DFT results

Q: What does PET-MAD-S 1.6 (machine-learned potential) give for Mo3Si5C8 [P3m1] ((0001)-plane biaxial strain: +0.75%)?
A: The mean atomic volume is 11.4 Å^3/atom.

Task: estimate the GW (G0W0 from PBE) result for Ga2TeSe [P-6m2] (at 2 GPa) (remark: doubtful: the step to a band edge, which was taken from another method's bands, may not hold here).
Answer: theoretical minimum vertical band gap 0.784 eV
In the lab, GaTe0.5Se0.5 (alloy, monoclinic, C2/m) shows a band gap of 1.8 eV (nanostructure, photoluminescence).

Q: What does PW91 give for LiReSbBi [I4/mmm]?
A: The formation energy per atom is 0.31 eV atom⁻¹.

Task: estimate the PBEsol result for IrNi3Si4 [Cc] (uniaxial strain ε = +1.6% along [001]).
Answer: mean atomic volume 12.5 Å^3/atom

Q: What does SevenNet-l3i5+D3(BJ) (machine-learned potential) give for GaAlAsSb [R3m] ([1-100]–[11-20] shear strain: +3%) (remark: without LO-TO splitting)?
A: The top zone-centre optical mode is 313 cm^-1.

Task: estimate the LDA result for MgAl2CGe [P3m1] (+2.4% uniaxial strain along [0001], other dimensions held).
Answer: density of states N(E) averaged over approximately E_F ± 0.2 eV 0.204 states/eV per atom, total energy per atom referenced to zero strain 3.414 meV per atom and uniaxial stress σ (positive in tension) 2.532 GPa

Q: What does PBEsol give for alpha′-NaV2O5?
A: The highest spin moment of any atom is 0.534 μB.

Q: What does PBEsol give for TiTaAlC [P-3m1] (P-3m1-type order, 0% pairs of dissimilar atoms)?
A: The mean atomic volume is 13.9 Å^3/atom.